Q: What does PBE give for AgBiP₂S₆ (P1̄) (remark: it relaxed far from the starting structure)?
A: The ΔHf is -0.27 eV/atom.

Q: What does r2SCAN give for Pb7Bi4Se13 (C2/m)?
A: The cell volume per atom is 29.8 Å³/atom.
When Pb7Bi4Se13 (C2/m) is measured, the volume is 28.80 Å³/atom (300 K, diffraction).

Task: estimate the optB86b-vdW result for Eu₃In₂P₄ (Pnnm).
Answer: spin moment at the Eu site 6.72 μB

Q: What does PBEsol give for Tl3PS4 (Pnma)?
A: The calculated smallest direct gap is 1.81 eV.
As measured, it has a band gap of 2.0 eV (from S K emission and absorption edges, error 0.2 eV, X-ray emission and absorption).

Task: estimate the vdW-DF2, Reuss's bound, as under hydrostatic pressure result for chromium(III) oxychloride (Pmmn).
Answer: K0 28 GPa
In the lab, it shows a bulk modulus of 29 GPa (orthorhombic FeOCl-type layered ambient phase, single crystal, single-crystal x-ray diffraction in diamond anvil cell).

Q: What does B3LYP give for rutile manganese(II) fluoride (P4₂/mnm) (remark: of the electrons alone, at long wavelengths)?
A: The refraction index is 1.52 and the birefringence is 0.0256.
In the lab, it shows a refractive index of 1.4 (single crystal, at 6000 nm) and a size of the birefringence of 0.029 (at 632 nm).

Task: estimate the r²SCAN+D4 result for Sm₂Mn₃Sb₄S₁₂ (C2/m) (remark: 4f levels left out).
Answer: calculated smallest direct gap 1.36 eV
Experimentally, it has an optical gap of 1.5 eV.

Task: estimate the BEEF-vdW result for HT-lithium cobalt oxide.
Answer: polycrystalline shear modulus G 85.7 GPa, E_iso 215 GPa, ν_iso 0.253, C11 339 GPa, C12 93.8 GPa and C13 62.7 GPa
As measured, LiCoO2 (R-3m) has a shear modulus of 80 GPa (pulse-echo ultrasound), a Young's modulus of 198 GPa (pulse-echo ultrasound) and a Poisson's ratio of 0.24 (pulse-echo ultrasound).

Task: estimate the r²SCANh result for Ag₂PdO₂ (Immm).
Answer: calculated Eg 0.91 eV

Q: What does PBE+D3 give for magnesium aluminate spinel (Fd3̄m) (remark: the highest of several)?
A: The wavenumber of the LO mode at the zone centre is 831 cm-1.

Q: What does PBEsol give for stannite copper cadmium tin selenide (I4̄2m)?
A: The cell volume per atom is 24.0 Å³/atom.
In the lab, it shows a volume of 24.26 Å³/atom (diffraction).

Task: estimate the r2SCAN result for Ba₂BiFeS₅ (Pnma).
Answer: longitudinal wave velocity vl 3.49 km/s

Q: What does PET-OMat (a learned potential that was trained on PBE), at its own relaxed structure and not DFT's give for monoclinic gallium telluride (C2/m)?
A: The cell volume per atom is 35.0 Å³/atom.
When it is measured, the volume is 29.94 Å³/atom (diffraction).

Task: estimate the optB86b-vdW result for Heusler Pd2HfAl (Fm-3m).
Answer: longitudinal wave velocity vl 4.25 km/s, transverse elastic wave velocity 1.38 km/s and Debye temperature (ΘD) 184 K
Experiment gives it a Debye temperature of 177 K (cubic Heusler, calorimetric, heat capacity).

Task: estimate the PBE0 result for defect chalcopyrite zinc indium telluride.
Answer: lattice constant a 6.208 Å and length of lattice vector c 12.471 Å
Experimentally, ZnIn2Te4 (I-4) has a = 6.12 Å (x-ray diffraction).

Q: What does HSE06 give for rutile-type ruthenium dioxide (remark: without LO-TO splitting)?
A: The maximum zone-center phonon frequency (no LO-TO splitting) is 792 cm-1.
Experimentally, it has a highest zone-centre phonon of 716 cm⁻¹ (rutile, single crystal, B2g, highest of Raman-active modes only, Raman scattering).

Q: What does vdW-DF2 give for thallium(I) oxide (R3̄m)?
A: The calculated smallest direct gap is 0.66 eV.

Q: What does r²SCAN-L give for cubic perovskite potassium magnesium fluoride?
A: The ΔHf is -3.44 eV/atom.

Q: What does r²SCANh give for sodium trihydrogen selenite (P2₁/c)?
A: The calculated smallest direct gap is 5.81 eV.
In experiments on it, the optical gap is 4.95 eV (α, single crystal, 293 K, optical absorption edge).

Q: What does RPBE give for dysprosium gallium garnet (Ia3̄d) (remark: 4f levels left out)?
A: The calculated Eg is 3.24 eV.

Task: estimate the r2SCAN result for Na₂Ti₂As₂O (I4/mmm).
Answer: lattice constant a 4.065 Å and length of lattice vector c 15.218 Å
Experimentally, it has a = 4.07, c = 15.288 Å (anti-K2NiF4 type).

Q: What does BEEF-vdW give for thorium(IV) nitride (R3̄m)?
A: The cell volume per atom is 17.2 Å³/atom.
Measurements on Th3N4 (R-3m) find a volume of 16.94 Å³/atom (diffraction).

Q: What does vdW-DF3-opt2 give for downeyite (selenium dioxide)?
A: The ΔHf is -0.78 eV/atom.
Measurements on SeO2 (P42/mbc) find a formation enthalpy of -225.4 kJ/mol (tetragonal, 298.15 K).

Q: What does r²SCAN+D3 give for mercury chromium sulfide (Fd3̄m) (remark: D3 may have made this false)?
A: The cell volume per atom is 19.1 Å³/atom.

Q: What does HSEsol give for C15 CaAl₂ (Fd3̄m)?
A: The K0 is 60 GPa.
Measurements on it find a bulk modulus of 47 GPa.

Task: estimate the RPA result for lanthanum hexaboride (Pm3̄m) (at the r2SCAN geometry).
Answer: K0 183 GPa
In experiments on LaB6 (Pm-3m), the bulk modulus is 170 GPa (200 K, from elastic constants).

Task: estimate the r2SCAN result for epsilon-FeSi (P213).
Answer: spin moment at the Fe site 1.50 μB

Task: estimate the revPBE result for chalcopyrite AgGaSe2 (I-42d).
Answer: C33 55.8 GPa, C44 22.8 GPa and C66 24.6 GPa
Experiment gives it a C33 of 70.7 GPa (inelastic neutron scattering), a C44 of 21.2 GPa (inelastic neutron scattering) and a C66 of 24.7 GPa (inelastic neutron scattering).

Q: What does LAK give for rutile zinc fluoride (P4₂/mnm)?
A: The K0 is 120 GPa.
Measurements on it find a bulk modulus of 105.2 GPa (adiabatic).

Q: What does PBE0 give for ScOs2 (P63/mmc)?
A: The ΔHf is -0.38 eV/atom.

Task: estimate the PBEsol result for cubic lutetium oxide.
Answer: polycrystalline shear modulus G 72.0 GPa, E_iso 188 GPa, ν_iso 0.305, C11 242 GPa, C12 120 GPa and C13 120 GPa
Measurements on it find a shear modulus of 69.31 GPa (Mn2O3 type, polycrystal, 293 K, 96% dense, resonance), a Young's modulus of 200 GPa (ceramic) and a Poisson's ratio of 0.287 (Mn2O3 type, polycrystal, 293 K, 96% dense, resonance).

Q: What does r²SCAN+D3 give for alpha-bismuth triborate?
A: The ε∞ is 3.40.
As measured, it has an electronic permittivity of 2.9 (monoclinic, single crystal, along b, 300 K, polarized IR reflectivity).